DFT results

Formula, Space group, Case, Method, Remark, Result, experiment
AgAlSSe, I212121, -, SOGGA, -, calculated widest gap in the density of states around E_F 1.427 eV; calculated energy gap between occupied and unoccupied states 1.427 eV, -
magnesium orthovanadate, Cmce, "Co at the vanadium position (Co_V), site fraction 1/4", HSE06 hybrid DFT, -, calculated widest gap in the density of states around E_F 2.757 eV; calculated energy gap between occupied and unoccupied states 2.757 eV, "undoped Mg3V2O8 (Cmce): optical gap 3.85 eV (fundamental absorption boundary, optical absorption)"
Y2H2ClI3, P3m1, "neutral H-site vacancy (V_H) (site 1 of 2), 32-atom supercell", HSEsol, -, calculated widest gap in the density of states around E_F 1.953 eV; calculated energy gap between occupied and unoccupied states 1.095 eV; total spin moment per cell 1 μ_B; largest single-site spin moment (m_max) 0.080 μ_B, -
YGaF6, Fm-3m, "neutral F-site vacancy (V_F), 32-atom supercell", r2SCAN+rVV10, -, calculated widest gap in the density of states around E_F 4.251 eV; calculated energy gap between occupied and unoccupied states 1.339 eV, -
Cd8S3Se3Te2, Pm, "neutral Se-site vacancy (V_Se) (site 1 of 2), 32-atom supercell", r2SCAN+rVV10, -, calculated widest gap in the density of states around E_F 1.427 eV; calculated energy gap between occupied and unoccupied states 1.427 eV, -
InGa3As4, Pmm2, -, GW (G₀W₀@r2SCAN), -, calculated widest gap in the density of states around E_F 1.070 eV; calculated energy gap between occupied and unoccupied states 1.070 eV, "In0.25Ga0.75As (alloy, F-43m): band gap 1.18 eV (film, strained on GaAs, optical measurement)"
AgNCO, P2_1/m, "Sb at the O position (Sb_O), site fraction 1/8", DFT-LDA, -, calculated widest gap in the density of states around E_F 1.400 eV; calculated energy gap between occupied and unoccupied states 0.129 eV, -
LiNbO3-type lithium metatantalate, -, "Rh at the Li position (Rh_Li), site fraction 1/8", DFT-LDA, doubtful, calculated widest gap in the density of states around E_F 0.822 eV, "undoped LiTaO3 (R3c): band gap 4.8 eV (powder, UV-vis diffuse reflectance)"
glaserite-type K3NaMo2O8, P-3m1, "N at the O position (N_O) (3-fold site), site fraction 1/24", HSE06 hybrid DFT, -, calculated widest gap in the density of states around E_F 2.955 eV; calculated energy gap between occupied and unoccupied states 2.153 eV; total spin moment per cell 1 μ_B; largest single-site spin moment (m_max) 0.628 μ_B, -
Ga2MnWO8, Cmmm, "Sn at the Ga position (Sn_Ga), site fraction 1/8", DFT (PBEsol), "doubtful: the moment doesn't fit the electron count, so bands are partly filled on this k-mesh", calculated widest gap in the density of states around E_F 0.309 eV; calculated energy gap between occupied and unoccupied states 0.000 eV, -
Cd7ZnS2Se6, Pm, "As at the S position (As_S) (next to 3 Cd and 1 Zn), site fraction 1/4", HSE06 hybrid DFT, doubtful, calculated widest gap in the density of states around E_F 0.635 eV, -
TeSe2, -, "S substituting for Se in a sheet, 1 in 24", HISS, -, calculated widest gap in the density of states around E_F 2.379 eV; calculated energy gap between occupied and unoccupied states 2.379 eV, -
Mg2Sn2P3As, C2, "Au substituting for Mg, 1 in 12", HSE06 hybrid DFT, -, calculated widest gap in the density of states around E_F 1.370 eV; calculated energy gap between occupied and unoccupied states 0.000 eV, -
hexagonal lanthanum oxysulphide, -, "As at the S position (As_S), 16.7% As-doped, under +3% (0001) epitaxial strain", MS2, "doubtful: the cells may be in different spin or electronic states, so their differences needn't come from the stated change", calculated widest gap in the density of states around E_F 2.007 eV; calculated energy gap between occupied and unoccupied states 0.000 eV, -
Hf3Pt2S3Se7, P3m1, -, HSE06+D3(BJ), -, calculated widest gap in the density of states around E_F 0.586 eV; calculated energy gap between occupied and unoccupied states 0.586 eV, -
Sc7GaN8, C2/m, "neutral Sc vacancy (site 4 of 4), 32-atom cell", r2SCAN+rVV10, "doubtful: the moment doesn't fit the electron count, so bands are partly filled on this k-mesh", calculated widest gap in the density of states around E_F 0.870 eV; calculated energy gap between occupied and unoccupied states 0.000 eV, -